Simulation summary

Compound & Space group & System & Theory & Remark & Result & measured \\
\hline
Al2 Mn1 Sn1 & P63/mmc, no. 194 & - & RPA@r2SCAN & doubtful: it includes the strain energy of another functional's geometry & heat of formation 0.00 eV/atom & - \\
potassium manganese fluoride & I4/mcm, no. 140 & +3% axial strain along [001] at fixed cross-section & PBEsol+U & not the ground state & highest spin magnetic moment among all atomic sites 4.682 μ_B & KMnF3 (Pnma): ordered moment = 4.8 μB (for Mn, give or take 0.2, at 10 K, by neutron diffraction, on a powder) \\
MnCoB2 & Pmc21 & at 6 GPa & PBEsol & - & volume per atom 7.7 Å3/atom & - \\
hcp gadolinium & P63/mmc, no. 194 & - & PBEsol & - & volume per atom 31.4 Å3/atom & volume = 33.10 Å³/atom (diffraction) \\
ordered Ca0.5Sr0.5TiO3 & I-42m, no. 121 & external pressure of 4 GPa & r2SCAN & - & volume per atom 11.4 Å3/atom & - \\
Ru1 Sn2 & I4/mcm, no. 140 & -0.8% uniaxial deformation along [100] & rSCAN & - & theoretical band-gap energy 0.00 eV & - \\
C10H6N4O4 & Fmmm & - & rVV10 & - & theoretical band-gap energy 1.89 eV & - \\
rock-salt yttrium monotelluride & Fm-3m, no. 225 & - & r2SCAN & without LO-TO splitting & ω_max(Γ) 169 1/cm & - \\
Al2 Co4 Mo1 Ta1 & P4/mmm, no. 123 & - & WC & - & average DOS within approximately ±0.2 eV of the Fermi level 0.755 states/eV per atom; spin polarization near EF -16.00 %; highest spin magnetic moment among all atomic sites 0.983 μ_B & - \\
C6 K2 Ta1 Zr1 & Fm-3m, no. 225 & - & MACE-MPA-0 (machine-learned potential) & - & bulk modulus B 70 GPa & - \\
HfNi6Ge6 & P6/mmm & - & HSE12s+SOC & - & theoretical band-gap energy 0.00 eV & - \\
B1 K3 Sb2 & C2/c, no. 15 & - & HSE12 & - & theoretical Eg (direct) 2.086 eV & - \\
Cd1 K2 Si1 Te4 & Fmm2, no. 42 & (010) biaxial strain, ε = +2.25% & r2SCAN & doubtful & CBM effective mass 0.67 m_0 & - \\
Ir1 Ru6 & R-3m, no. 166 & - & SevenNet-l3i5 (machine-learned potential) & without LO-TO splitting & ω_max(Γ) 218 1/cm & - \\
Ba2PbTiO6 & Fm-3m & +3% biaxial strain in the (001) plane & GW (G₀W₀@PBE) & - & theoretical band-gap energy 2.07 eV & - \\
CaCrBr6 & R-3 & - & BEEF-vdW & - & theoretical band-gap energy 0.00 eV & - \\
V2 W5 & I4/mmm, no. 139 & - & WC & - & average DOS within approximately ±0.2 eV of the Fermi level 0.510 states/eV per atom & - \\
ordered CaSrSi0.5Ge0.5 & P-4m2, no. 115 & external pressure of 3 GPa & SCAN & - & theoretical Eg (direct) 0.522 eV & - \\
Ag1 Zn5 & Cmmm, no. 65 & -0.75% uniaxial deformation along [010] & r2SCAN & - & cell parameter a 3.880 Å; unit-cell parameter b 11.73 Å; cell length c 3.842 Å; theoretical density 8.258 g/cc; nearest-neighbor distance averaged over all atoms 2.693 Å; min. Zn–1NN distance 2.674 Å & - \\
LuCu2Al3 & P6/mmm & - & PET-OMat-S (machine-learned potential) & - & heat of formation -0.40 eV/atom & - \\
ZrNi2Ge & P63/mmc & - & SevenNet-l3i5 (machine-learned potential) & - & volume per atom 14.6 Å3/atom & - \\
rhombohedral TbOF & - & - & GAM & - & highest spin magnetic moment among all atomic sites 5.718 μ_B & - \\
Ge2 Ir3 Si2 Zr1 & Pm, no. 6 & - & LDA & doubtful: it includes the strain energy of another functional's geometry & heat of formation -0.41 eV/atom & - \\
sulfur dioxide & Aea2, no. 41 & +2% axial strain along [010] at fixed cross-section & HSE06+D3 & - & CBM effective mass 2.85 m_0 & - \\
Bi1 Ca2 Hf1 O6 & R3, no. 146 & - & MACE-MPA-0 (machine-learned potential) & - & lowest zone-center optical phonon frequency (negative if imaginary) 135.7 1/cm & - \\
Al1 Co8 Fe4 Si3 & Pm-3m, no. 221 & (001) biaxial strain, ε = +1.5% & PBEsol+DMFT & - & highest long-lived on-site d-electron moment in the paramagnetic (PM) phase 2.512 μ_B; largest instantaneous d-shell moment m_inst 2.725 μ_B & - \\
wolframite InTaO4 & P2/c & +2% biaxial strain in the (010) plane, other dimensions held & PBEsol & - & median optical transition energy 6.802 eV; total energy per atom referenced to zero strain 11.57 meV/atom; mean in-plane stress (negative in compression) 7.812 GPa & - \\
ZrNb4Co & P4/mmm & - & LDA (VWN) & - & theoretical band-gap energy 0.00 eV & - \\
Ga1 Mn1 Pd2 & Fm-3m, no. 225 & keeping the Co2MnGa lattice & r2SCAN & - & theoretical band-gap energy 0.00 eV & - \\
LaHf & Pm-3m & - & HSEsol & without LO-TO splitting & ω_max(Γ) 131 1/cm & - \\
copper germanium sulfide & Imm2, no. 44 & (100) biaxial strain, ε = +3% & r2SCAN & doubtful & total energy per atom referenced to zero strain 13.67 meV/atom & - \\
Au2 Cu1 Ta3 Zn6 & Cmmm, no. 65 & - & HSE06 & - & volume per atom 15.5 Å3/atom & - \\